| Formula | Space group | Method | Result | experiment |
|---|---|---|---|---|
| Pt9Al2Ga intermetallic | P-3m1, No. 164 | DFT-HSE06 | DOS near EF (about ±0.4 eV) 0.478 states/eV per atom; ω_max(Γ) of the simulation cell 235.7 cm⁻¹; mixing energy relative to Pt3Al and Pt3Ga in the Pm-3m structure 0.411 meV/atom | - |
| barium nickel tin germanide (BaNiSnGe2) | I4mm, No. 107 | MACE-MPA-0 (machine-learned potential) | incompressibility 64 GPa | - |
| InGa2N3 | I-4m2 | DFT-HSE06 | calculated bandgap energy 1.85 eV | - |
| layered perovskite Sr2TiO4 | - | rigid-ion Morse (force field) | volume 13.8 Å^3/atom | volume = 13.58 Å³/atom (diffraction) |